Computed values

crystal & symmetry & case & measured & method & remark & result \\
\hline
Ti3Co3Ge2Si & P-6 & at 4 GPa & - & DFT (PBEsol) & - & electronic density of states near the Fermi level (within about 0.2 eV) 0.748 states/eV per atom \\
Ge$_6$Si$_5$Sn & Cm & - & - & MACE-MPA-0 (machine-learned potential) & - & average volume per atom 22.8 Å3/atom \\
Sb$_2$Se$_3$ (diantimony triselenide) & C2/m & - & Sb2Se3 (Pnma): volume = 26.92 Å³/atom (diffraction) & DFT-LDA & - & average volume per atom 25.6 Å3/atom \\
Mn$_2$Sn$_3$Sr$_2$Zn & I4mm & on the lattice of Sr2Mn2ZnBi3 & - & r2SCAN meta-GGA & - & net magnetic moment μ 0.83 μB/atom \\
NiPtAl5 & R3m & - & - & r2SCAN meta-GGA & - & electronic density of states near the Fermi level (within about 0.2 eV) 0.363 states/eV per atom \\
Ge$_3$Si$_5$Sn$_4$ & Cm & at 8 GPa & - & r2SCAN meta-GGA & - & average volume per atom 24.3 Å3/atom \\
ordered HfSe$_{1.5}$Te$_{0.5}$ & Pm & - & - & MACE-MPA-0+D3(BJ) (machine-learned potential) & - & ΔE vs. P21/m order -0.997 meV/atom \\
C$_3$Ge$_4$Pb & P3m1 & - & - & r2SCAN meta-GGA & doubtful: it includes the strain energy of another functional's geometry & heat of formation 0.84 eV atom⁻¹ \\
SnTe$_4$V & P3m1 & - & - & r²SCAN+rVV10 & - & calculated band gap 0.00 eV \\
AgCrSeTe & R3m & -3% biaxial strain in the (0001) plane & - & MACE-MPA-0 (machine-learned potential) & - & E$_{strain}$ 8.521 meV/atom; mean in-plane normal stress in the tension-positive convention -1.467 GPa \\
GeSnO3 & Pm-3m & - & - & SevenNet-0 (machine-learned potential) & - & average volume per atom 13.3 Å3/atom \\
Mo$_2$Se$_8$TiW & Pmm2 & - & - & optB88-vdW & - & average volume per atom 21.7 Å3/atom \\
MoN$_2$Zr & R$\bar{3}$m & on the lattice of TiMoN2 & - & optB88-vdW & - & electronic density of states near the Fermi level (within about 0.2 eV) 0.435 states/eV per atom; ⟨v$_F$⟩ 6.132 10⁵ m/s \\
O$_4$TiV & Pc & +0.75% biaxial strain in the (001) plane & - & DFT (PBE) & - & lattice parameter a 5.534 angstrom; cell parameter along the b axis 4.645 angstrom; c lattice constant 5.441 angstrom; ρ 4.272 g cm⁻³; avg. NN distance r$_{NN}$ 1.851 angstrom; minimum first-shell distance around V 1.840 angstrom \\
Mg$_2$ScTa & Pmm2 & +1.6% biaxial strain in the (001) plane & - & DFT (PBEsol) & - & lattice parameter a 2.948 angstrom; cell parameter along the b axis 5.360 angstrom; c lattice constant 5.181 angstrom; ρ 5.569 g cm⁻³; avg. NN distance r$_{NN}$ 2.928 angstrom; minimum first-shell distance around Sc 2.948 angstrom \\
HfZrTiN3 & Imm2 & - & - & TPSS & - & electronic density of states near the Fermi level (within about 0.2 eV) 0.375 states/eV per atom \\
GeHfN$_4$Si & Cm & - & - & DFT (PBE) & - & calculated band gap 1.60 eV \\
α-diplatinum silicide & - & - & - & DFT (PBE) & without LO-TO splitting & highest Γ-point phonon frequency 331 cm^-1 \\
Mg14SnSb & Amm2 & +1.2% biaxial strain in the (001) plane & - & DFT (PBEsol) & doubtful & E$_{strain}$ 1.708 meV/atom \\
ordered ZnS$_{0.75}$Se$_{0.25}$ & Pm & - & - & DFT (PBE) & - & electron effective mass 0.16 mₑ \\
LaMnGa2 & P4/mmm & -2.4% biaxial strain in the (001) plane & - & DFT (PBEsol) & - & average volume per atom 18.5 Å3/atom \\
SnZrN2 & Ima2 & - & - & DFT (PBEsol) & - & reciprocal of the direction-averaged inverse hole effective mass 0.599 mₑ \\
Al$_2$NP & R3m & -1% biaxial strain in the (0001) plane & - & PET-OMat-S+D3(BJ) (machine-learned potential) & - & average volume per atom 14.6 Å3/atom \\
CoNb$_3$S$_6$ & P6$_3$22 & +1.5% biaxial strain in the (0001) plane & - & SevenNet-0 (machine-learned potential) & - & average volume per atom 17.4 Å3/atom \\
HgN$_2$Si & P$\bar{6}$m2 & - & - & r²SCAN+D3(BJ) & - & electronic density of states near the Fermi level (within about 0.2 eV) 0.435 states/eV per atom; ⟨v$_F$⟩ 4.317 10⁵ m/s \\
Li2MnFeO4 & P2 & - & - & LDA+U & - & net magnetic moment μ 0.00 μB/atom \\
ordered In$_{0.5}$Ga$_{0.5}$Sb & F$\bar{4}$3m & - & - & PET-OMAD-S+D3(BJ) (machine-learned potential) & - & average volume per atom 30.4 Å3/atom \\
Ru$_4$TaTi$_2$W & P4/mmm & - & - & r2SCAN meta-GGA & - & heat of formation -0.40 eV atom⁻¹ \\
ordered Cd$_{0.5}$Zn$_{0.5}$S & P3m1 & at 6 GPa & - & DFT (PBEsol) & - & electron effective mass 0.16 mₑ \\
LaVZn$_2$ & P4/mmm & - & - & DFT (PBEsol) & not the ground state & ρ 7.098 g cm⁻³; avg. NN distance r$_{NN}$ 2.732 angstrom; lattice parameter a 3.302 angstrom; c lattice constant 6.879 angstrom; mean V-site bond distance (CN = 8) 2.658 angstrom \\
ordered WS$_{1.5}$Te$_{0.5}$ & Imm2 & +2.4% biaxial strain in the (010) plane & - & PBE+D3(BJ) & - & longest W–neighbour distance in the first coordination sphere 2.725 angstrom; ε$_{zz}$ (z normal to the (010) plane) -0.875 % \\
In$_2$N$_4$ScY & R$\bar{3}$m & R-3m order with 0% unlike pairs & - & DFT-LDA & doubtful: it includes the strain energy of another functional's geometry & ΔE vs. R3m order 1.692 meV/atom \\